With GGA-PBE, we obtain for MgAg2Sn (Fm-3m) a mean atomic volume of 20 A^3/atom.
Calculations on PtIBr (R-3) with r2SCAN+D4 yield a mean atomic volume of 31 A^3/atom.
With r2SCAN+rVV10, we obtain for KGeBr3 (Cmcm) a mean atomic volume of 30 A^3/atom.
Calculations on Fe2TiO4 (C2/m) with r2SCAN+U yield a mean atomic volume of 11 A^3/atom. In the lab, Fe2TiO4 (Fd-3m) shows a volume of 11.14 Å³/atom (diffraction).